Formula, Symmetry, Method, "Maximum percentage of non-O, non-H atoms lost to dissolution or gas evolution at pH 14 from 0.6 to 1.5 V [%]", Volume ratio of oxygen-containing solid products to the parent phase at its least stable potential between 0.6 and 1.5 V at pH 14, Highest energy above the Pourbaix hull at pH 14 for potentials from 0.6 to 1.5 V [eV atom⁻¹]
Cu2Mn3O8, C2/m, "a Pourbaix diagram (r2SCAN+rVV10, with tabulated energies of ions and oxides)", 100, 0.0, 0.17
tetragonal spinel Mn2CdO4, -, "a Pourbaix diagram (r2SCAN+U, with tabulated energies of ions and oxides)", 100, 0.0, 0.31
TiFe11Ni12O32, "R32, #155", "a Pourbaix diagram (r2SCAN+U, with tabulated energies of ions and oxides)", 27, 0.8, 0.05